Cs2Ge2Cl3Br3 [No. 115] (in the Cs2Sn2Cl3Br3 lattice) was studied in PBE, where its mean nearest-neighbour distance equals 3.085 Å and its average of the 6 shortest interatomic distances from the Ge site equals 2.888 Å.

Sc2GaN3 [No. 164] was studied in GW (G₀W₀@PBE), where its calculated band gap equals 1.80 eV.

D023 HfAl3 [I4/mmm] (+3% biaxial strain in the (110) plane) was studied in PBEsol, where its atomic volume equals 17.6 Å³ per atom.

Within PBE, Sb2O3 [No. 164] (under 3 GPa) is found to have a calculated smallest direct gap of 0.774 eV. As measured, Sb2O3 (Pccn) has an optical gap of 3.32 eV (taking the transition as direct, at an unstated temperature, by diffuse reflectance, on a powder).

Within LDA, ZrCl [F-43m] is found to have a ΔE_f of -0.49 eV per atom. When ZrCl (R-3m) is measured, the formation enthalpy is -63 kcal/mol (single crystal, 298.15 K).

GeSi7 [No. 215] (uniaxially strained by -2% along [111]) was studied in GFN1-xTB (tight binding) (remark: doubtful: the gap is so narrow that the bands may be crossed or inverted), where its calculated band gap equals 0.12 eV.

wurtzite InP [P63mc] was studied in GW (G₀W₀@PBE), where its calculated band gap equals 1.07 eV. In the lab, InP (P63mc) shows a band gap of 1.42 eV (nanostructure, 300 K, photoluminescence).

GeBiSbS4 [I-4m2] was studied in LAK, where its atomic volume equals 25.4 Å³ per atom.